DFT results

* Mo1 Nb1 S2 Se2 (P3m1): PET-MAD-S 1.6 (machine-learned potential) (remark: doubtful: it includes the strain energy of another functional's geometry) heat of formation -0.96 eV per atom
* cubic argentous oxide (Pn3̄m), under biaxial strain of -0.8% in the (001) plane: GGA-PBEsol (remark: without LO-TO splitting) highest-frequency Γ mode without LO–TO splitting 572 cm-1; vs measured: unstrained Ag2O (Pn-3m): highest zone-centre phonon = 540 cm⁻¹ (powder, 300 K, far-infrared absorption)
* Ba1 O6 Sn1 Sr1 Zr1 (P4₂/m): rigid-ion Morse (force field) (remark: doubtful) V/N 14.2 Å3/atom
* Au2SiP2 (Cmcm), at 4.5 GPa: GGA-PBEsol density of states within about 0.2 eV of the Fermi energy 0.323 states/eV per atom
* Si4GeCSn2 (Cm), +0.75% biaxial strain in the (001) plane: r²SCAN V/N 21.0 Å3/atom
* O6 Re1 Sc1 Sr2 (Fm3̄m), (001) biaxial strain, ε∥ = +2.25%, ε⊥ = 0: GGA-PBEsol (remark: doubtful) spin polarization ratio near the Fermi energy 27.40 %, largest single-site spin moment (m_max) 0.550 μB
* B2 ruthenium aluminide (Pm3̄m), uniaxial [110] strain of +2.4%: PET-MAD-S 1.6 (machine-learned potential) (remark: without LO-TO splitting) highest-frequency Γ mode without LO–TO splitting 332 cm-1
* ScInSe3, sheet: HSE calculated bandgap energy 1.50 eV
* zinc metasilicate (C2/m), under biaxial strain of -0.8% in the (010) plane: GGA-PBE calculated bandgap energy 2.78 eV
* Hf2 Mo3 N6 W1 (P3m1), 1.5 GPa: r²SCAN V/N 10.6 Å3/atom
* NbMo3S7Se (P3m1): PBE+D3(BJ) V/N 17.9 Å3/atom
* NiFe3N (Pm-3m): LDA magnetic moment 1.24 μB/atom; vs measured: saturation moment per atom = 1.43 μB (powder)
* C2 K2 Pt1 (P3̄m1), uniaxial [112̄0] strain of +3%: GLLB-SC (remark: doubtful) effective mass of electrons 0.35 mₑ
* Fe2 Nb1 O8 Ta1 (Imm2): GGA-PBEsol (remark: not the ground state) V/N 11.1 Å3/atom
* As2 B3 Sb1 (P3m1), ε = -2.4% along [0001], all other strain components zero: GGA-PBEsol static dielectric constant 10.8
* Al3 As1 P2 (P3m1): GGA-PBE heat of formation -0.58 eV per atom